First-principles data

crystal  symmetry  case  measured  theory  remark  result
Ga$_2$CS  R-3m  -  -  PET-MAD-S 1.6 (machine-learned potential)  -  single-crystal elastic constant C44 59.31 GPa; Poisson's ratio (Hill) 0.263; longitudinal wave speed c$_L$ in a polycrystal 6.657 km s⁻¹; polycrystalline shear wave velocity 3.776 km s⁻¹; Debye temperature Θ$_D$ from the average sound velocity 530.8 K
ordered Ga$_{0.5}$In$_{0.5}$N  P4/nmm  -  -  PET-MAD-S 1.6 (machine-learned potential)  -  E$_{form}$ -0.01 eV atom⁻¹
In$_2$Ga$_2$PAs$_2$Sb  Pmm2  -0.8% uniaxial strain along [001]  -  revPBE+D3(BJ)  -  ΔE vs. the undeformed cell 0.283 meV per atom; σ$_{uniaxial}$ (tensile > 0) -0.435 GPa
VWSi$_2$  Pmmm  -  -  GGA-PBE  -  bulk modulus K 199 GPa
Cr3PbP  P-421m  -  -  PET-OMat-S (machine-learned potential)  -  lowest ω$_{opt}$(Γ) (< 0 if imaginary) -85.82 cm^-1
CdZnGa$_4$O$_8$  C2/m  -  -  PBE+D3  doubtful: it includes the strain energy of another functional's geometry  E$_{form}$ -1.66 eV atom⁻¹
LuGaO$_3$  I4/mcm  -  -  GGA-PBE  -  volume 11.0 A^3/atom
MgZn$_2$O$_3$  P-3m1  at 6 GPa  -  PBE+D4  -  static dielectric constant 17.6
CuHg$_3$  Pm-3m  -  -  LDA  -  DOS within ~0.2 eV of E$_F$ 0.323 states/eV per atom; ⟨v$_F$⟩ 11.21 10⁵ m/s
SnCuO$_2$  P4mm  -  -  PBE+D3(BJ)  -  single-crystal elastic constant C33 14.76 GPa; single-crystal elastic constant C44 3.98 GPa; Poisson's ratio (Hill) 0.318
L12 PdCu$_3$  Pm-3m  -  volume = 12.56 Å³/atom (diffraction)  r2SCAN+rVV10  -  volume 12.2 A^3/atom
InAlPSb  P-4m2  -1% uniaxial strain along [100]  -  GGA-PBEsol  -  lowest ω$_{opt}$(Γ) (< 0 if imaginary) 44.81 cm^-1
millerite (NiS)  R3m  -  -  GGA-PBE  -  DOS within ~0.2 eV of E$_F$ 0.514 states/eV per atom; energy relative to the P-3m1 phase -93.27 meV per atom
AlB$_3$N$_3$As  P3m1  at 4 GPa  -  GFN1-xTB (tight binding)  -  volume 10.2 A^3/atom
V2SeS  P-6m2  -  -  GGA-PBE  not the ground state  DOS within ~0.2 eV of E$_F$ 0.723 states/eV per atom; ⟨v$_F$⟩ 2.006 10⁵ m/s; spin polarization P close to the Fermi level 31.86 %; maximum atom-resolved spin moment 1.626 Bohr magnetons
MnFePdNi$_9$  P4mm  -  -  SCAN  -  calculated band gap E$_g$ 0.00 eV
AsNbO$_4$  Cmmm  -  -  PW91  -  calculated smallest direct gap 0.613 eV
PbHg$_5$S$_2$Se$_4$  Cm  -  -  GGA-PBE  -  calculated band gap E$_g$ 0.00 eV
CaZrTe3  P63/mmc  -  -  GGA-PBE  -  calculated band gap E$_g$ 0.00 eV
In3AsSb2  Imm2  +2.25% biaxial strain in the (001) plane  -  PBE+rVV10L  -  volume 34.1 A^3/atom
ordered Zr$_{0.5}$Ti$_{0.5}$O$_2$  Cmmm  -2% biaxial strain in the (001) plane  unstrained Zr0.5Ti0.5O2 (alloy, Pbcn): band gap = 3.65 eV (diffuse reflectance at room temperature)  GW (G0W0@PBEsol)  -  calculated smallest direct gap 3.744 eV
WCu  R-3m  -  -  GGA-PBE  -  volume 14.5 A^3/atom
Tl$_2$Pb$_2$CrO$_6$  I4/mmm  on the lattice of Tl2Pb2CuO6  -  PBE+rVV10L+U  -  DOS within ~0.4 eV of E$_F$ 0.438 states/eV per atom; spin polarization P close to the Fermi level 31.08 %; maximum atom-resolved spin moment 2.286 Bohr magnetons
InGaAsSb  Pmm2  -  -  GGA-PBE  -  volume 29.8 A^3/atom